According to HSE06 hybrid DFT, ordered Hf0.5Zr0.5O2 in I4_1md has a calculated smallest direct gap of 5.361 eV.
Experimentally, unstrained HgTe (F-43m) has a volume of 34.01 Å³/atom (diffraction). At the DFT (PBEsol) level, cinnabar mercury telluride (+1% biaxial strain parallel to (0001)) shows an atomic volume of 29.5 Å³/atom.
At the DFT (PBEsol) level, GaB3SbAs3 in R3m (on the lattice of GaB3SbP3) shows a mean NN distance of 2.097 Å and a mean distance d_avg of the 4 nearest atoms from the As site of 2.112 Å.
According to EAM (force field), TiWAl2 in P4/mmm has a Hill-averaged shear modulus GH of 24.65 GPa, a Young's modulus (Voigt–Reuss–Hill average) of 68.71 GPa, a C11 of 202.3 GPa, a C12 of 66.85 GPa, a C13 of 83.42 GPa and a C33 of 121.0 GPa.
According to HSE06@PBE, Ga3B3N5As in Cm (+1.6% uniaxial strain parallel to [100]) has a calculated band gap Eg of 1.41 eV.
According to PET-MAD-S 1.6 (machine-learned potential), WMo2N3 in P-3m1 (remark: without LO-TO splitting) has a highest Γ-point phonon frequency of 603 cm-1.
According to DFT (PBEsol), Hf2CN in R-3m has a density of states within about 0.2 eV of the Fermi energy of 0.223 states/eV per atom and an average vF of 9.038 10⁵ m/s.
At the EAM (force field) level, L11 NiCu (under 3 GPa pressure) shows a min. optical phonon freq. at Γ (imag. as negative) of 124.3 cm-1.
According to MS2, Ba2TiSnO6 in P4/mmm (remark: doubtful: it includes the strain energy of another functional's geometry) has a heat of formation of -2.76 eV per atom.
In the lab, unstrained InSe (gamma (layered), R3m) shows a highest zone-centre phonon of 227 cm⁻¹ (Raman). At the PET-OMat-S+D3(BJ) (machine-learned potential) level, rhombohedral indium monoselenide (under uniaxial strain of +3% in the [0001] direction, other dimensions fixed) (remark: without LO-TO splitting) shows a highest Γ-point phonon frequency of 219 cm-1.
At the DFT (PBE) level, ZnPbCl6 in R-3 (remark: doubtful) shows a hole effective mass mh* harmonically averaged over directions of 0.959 m0.
Experimentally, Cu (Fm-3m) has a volume of 11.81 Å³/atom (diffraction). At the revTPSS level, Cu (copper) shows an atomic volume of 11.3 Å³/atom.
According to DFT (PBE), TaW6 in Fmmm has a heat of formation of -0.03 eV per atom.
According to DFT (PBE), ordered Ga0.5Al0.5N in Cm has a hole effective mass mh* harmonically averaged over directions of 0.562 m0.
At the GW (G₀W₀@PBE) level, 2H-LiNbS2 in P6_3/mmc (-1.2% uniaxial strain parallel to [11-20]) shows a calculated band gap Eg of 1.07 eV.
According to DFT (PBEsol), NbW5 in Cmmm (under 6 GPa pressure) has a density of states within about 0.2 eV of the Fermi energy of 0.413 states/eV per atom.
At the MACE-MPA-0 (machine-learned potential) level, Ti4C3N in Pm-3m shows a heat of formation of -1.11 eV per atom.
According to SCAN, LaIrSi3 in I4mm (-2.25% biaxial strain parallel to (110)) has a density of states within about 0.2 eV of the Fermi energy of 0.302 states/eV per atom.
Experiment gives MnPd3 (tetragonal, I4/mmm) an ordered moment of 4.1 μB (for Mn, 77 K). At the DFT (PBE) level, D023 MnPd3 in I4/mmm (spins alternating (100) planes) shows a largest local spin magnetic moment μ_spin of 3.933 Bohr magnetons and an E − EFM (FM-initialized reference) of -63.12 meV per Mn atom.
As measured, unstrained SrAu2 (Imma) has a volume of 24.15 Å³/atom (diffraction). At the PBE+D3(BJ) level, SrAu2 in P6/mmm (-1.5% biaxial strain in the (0001) plane) shows an atomic volume of 24.6 Å³/atom.
At the DFT (PBEsol) level, Ga5P2AsSb2 in Cm (-4.5% uniaxial strain along [001]) (remark: doubtful: the gap is so narrow that the bands may be crossed or inverted) shows a calculated band gap Eg of 0.13 eV.
At the DFT (PBEsol) level, Ni8In3Bi in P-6m2 (remark: doubtful: it includes the strain energy of another functional's geometry) shows a heat of formation of 0.07 eV per atom.
According to DFT (PBEsol), μ-Ta6Co7 (+2.25% shear, axes [11-20] and [1-100]) has a mean NN distance of 2.483 Å, a minimum distance from Ta to its nearest neighbors of 2.591 Å and a longest Ta bond length in the first coordination shell of 3.130 Å.
At the DFT (PBEsol) level, Zr2Ni2In in P4/mbm shows a heat of formation of -0.55 eV per atom.